1. HoCdRhO₄ [No. 74]: r2SCAN meta-GGA formation enthalpy -2.04 eV/atom
2. Ca5Si2As6 [Pbam]: r2SCAN meta-GGA formation enthalpy -1.05 eV/atom
3. dimagnesium plumbide [No. 62]: r2SCAN meta-GGA formation enthalpy -0.11 eV/atom [expt.: Mg2Pb (Fm-3m): formation enthalpy -52.72 kJ/mol]
4. PmPuBr₅ [No. 11]: r²SCAN+rVV10 formation enthalpy -2.02 eV/atom
5. Mn₆FeZnN₂ [No. 123]: r2SCAN meta-GGA formation enthalpy -0.31 eV/atom
6. Ag₂HgF₅ [No. 15]: r2SCAN meta-GGA formation enthalpy -1.37 eV/atom
7. Sr₂PdPt [No. 123]: r2SCAN meta-GGA formation enthalpy -0.67 eV/atom
8. Pt₂Ag₂Au₃ [No. 12]: r2SCAN meta-GGA formation enthalpy -0.04 eV/atom
9. PbCr₅Se₈ [No. 12]: r2SCAN meta-GGA formation enthalpy -0.80 eV/atom
10. CuAu₃ [No. 139]: r2SCAN meta-GGA formation enthalpy -0.02 eV/atom [expt.: CuAu3 (phase not stated): formation enthalpy -16.1 kJ/mol (298 K)]
11. FeTiO₄ [No. 119]: r²SCAN+U formation enthalpy -2.23 eV/atom
12. Rb₃AuTe [No. 11]: r²SCAN+rVV10 formation enthalpy -0.81 eV/atom
13. Hf4ZnPN2 [P-6m2]: r2SCAN meta-GGA formation enthalpy -1.29 eV/atom
14. C₁₄H₂₈CoN₂O₁₂ [No. 2]: r²SCAN+U+rVV10 formation enthalpy -0.63 eV/atom
15. Rb3BiNp2O9 [P-3m1]: r²SCAN+U formation enthalpy -2.48 eV/atom
16. C18H18O2S2 [P21/c]: r²SCAN+rVV10 formation enthalpy -0.13 eV/atom
17. hexagonal perovskite cesium cadmium trichloride: r²SCAN+rVV10 formation enthalpy -1.86 eV/atom [expt.: formation enthalpy -873 kJ/mol (6-layer polytype, powder, 298.1 K, solution calorimetry)]
18. C15H26Br2N2Zn [P1]: r²SCAN+rVV10 formation enthalpy -0.21 eV/atom
19. Ni7PdPt3 [P1]: r2SCAN meta-GGA formation enthalpy -0.06 eV/atom
20. Y₆CuS₄ [No. 63]: r2SCAN meta-GGA formation enthalpy -1.71 eV/atom
21. C17H15BrN2O3 [P-1]: r²SCAN+rVV10 formation enthalpy -0.12 eV/atom
22. FePd₆Cu₂ [No. 12]: r2SCAN meta-GGA formation enthalpy -0.12 eV/atom
23. Cu2MnAlSe4 [I-42m]: r2SCAN meta-GGA formation enthalpy -0.66 eV/atom
24. TaNb(PO₄)₃ [No. 161]: r2SCAN meta-GGA formation enthalpy -2.64 eV/atom
25. V₄FeNi₁₅ [No. 123]: r2SCAN meta-GGA formation enthalpy -0.15 eV/atom
26. YNiSn2 [Immm]: r2SCAN meta-GGA formation enthalpy -0.57 eV/atom
27. TiCr₅ [No. 65]: r2SCAN meta-GGA formation enthalpy 0.07 eV/atom
28. Ag₄Cl₅ [No. 2]: r²SCAN+rVV10 formation enthalpy -0.64 eV/atom
29. Mo₃P₂ [No. 62]: r2SCAN meta-GGA formation enthalpy -0.53 eV/atom
30. La₂RhPd₃Al₄ [No. 115]: r2SCAN meta-GGA formation enthalpy -0.90 eV/atom
31. AcMg₃Sb₃ [No. 148]: r²SCAN+rVV10 formation enthalpy -0.79 eV/atom
32. C₁₃H₃₂Br₂N₂O₂ [No. 1]: r²SCAN+rVV10 formation enthalpy -0.29 eV/atom